Simulation summary

Crystal & Symmetry & Case & Method & Result & measured \\
\hline
caesium hexachloroplatinate & Fm-3m, no. 225 & Se$_{\mathrm{Cl}}$ defect, 1 in 24 & PBE & M$_{tot}$ per cell 1 μB; maximum local spin moment 0.441 μB & - \\
Au-In-Ga compound Au$_{2}$InGa$_{2}$ & P6$_{3}$/mmc, no. 194 & - & r²SCAN & DOS within ~0.4 eV of E$_{F}$ 0.311 states/eV per atom & - \\
ordered Ge$_{0.75}$Si$_{0.25}$ & P3m1, no. 156 & neutral V$_{\mathrm{Ge}}$ defect (site 5 of 9), 36-atom cell, Ge-rich & SevenNet-0 (machine-learned potential) & defect formation enthalpy ΔH$_{f}$ 1.35 eV & - \\
orthorhombic InS & Pnnm & - & PBEsol & theoretical smallest direct gap 1.465 eV & smallest direct gap 2.44 eV (single crystal, 300 K, optical measurements) \\